DFT results

trigonal HfZrInC [P-3m1]; DFT (r2SCAN); heat of formation -0.82 eV/atom
orthorhombic Tl₃AlCl₆ [Cmc2₁]; r²SCAN+rVV10; heat of formation -1.46 eV/atom
cubic RbB₆ [Pm-3m]; DFT (r2SCAN); heat of formation -0.01 eV/atom
orthorhombic Sc₉Ni₅Ge₈ [Immm]; DFT (r2SCAN); heat of formation -0.81 eV/atom
cubic Sc₄Ga₆Al₇ [Im-3m]; DFT (r2SCAN); heat of formation -0.41 eV/atom
trigonal RbLuMo₂O₈ [P-3m1]; DFT (r2SCAN); heat of formation -2.60 eV/atom
tetragonal TaNb₁₄Rh [P4/mmm]; DFT (r2SCAN); heat of formation -0.09 eV/atom
NaTaO3 [Cmcm]; DFT (r2SCAN); heat of formation -2.90 eV/atom [expt.: NaTaO3 (orthorhombic perovskite, Pnma): formation enthalpy = -1378 kJ/mol, or -2.856 eV/atom (powder, 298 K, oxide melt solution calorimetry with thermochemical cycle)]
monoclinic CuS₂ [C2/m]; DFT (r2SCAN); heat of formation -0.17 eV/atom
rhombohedral Ba₈BiSb₃At₄ [R-3m]; r²SCAN+rVV10; heat of formation -1.55 eV/atom
tetragonal Ba₄PbBr₃ [I4/mmm]; r²SCAN+rVV10; heat of formation -1.70 eV/atom
monoclinic Nd₂CuGe₂O₈ [Cm]; r²SCAN+U; heat of formation -2.56 eV/atom
CuAu3Al2 [C2/m]; DFT (r2SCAN); heat of formation -0.27 eV/atom
orthorhombic CaCrZr₂N₄ [Cmcm]; DFT (r2SCAN); heat of formation -1.45 eV/atom
tetragonal Na₂BaSnS₄ [I-42m]; r²SCAN+rVV10; heat of formation -1.41 eV/atom
cubic Sr₂MgGa [Fm-3m]; DFT (r2SCAN); heat of formation -0.21 eV/atom
monoclinic Hf₂CuP [P2₁/m]; DFT (r2SCAN); heat of formation -0.86 eV/atom
CaFeAl4 [Pmma]; DFT (r2SCAN); heat of formation -0.26 eV/atom
TlOs2O2Cl6 [C2/m]; r²SCAN+rVV10; heat of formation -0.96 eV/atom
monoclinic Na₂UO₂Se₂ [C2/m]; DFT (r2SCAN); heat of formation -2.12 eV/atom
monoclinic K₂NaNpF₆ [P2₁/c]; r²SCAN+U; heat of formation -3.39 eV/atom
hexagonal Ca₆PtP₂ [P-62m]; r²SCAN+rVV10; heat of formation -0.96 eV/atom
triclinic Fe₂PaTiO₆ [P1]; r²SCAN+U; heat of formation -2.71 eV/atom
SrMg2ZnIn [I4mm]; DFT (r2SCAN); heat of formation -0.27 eV/atom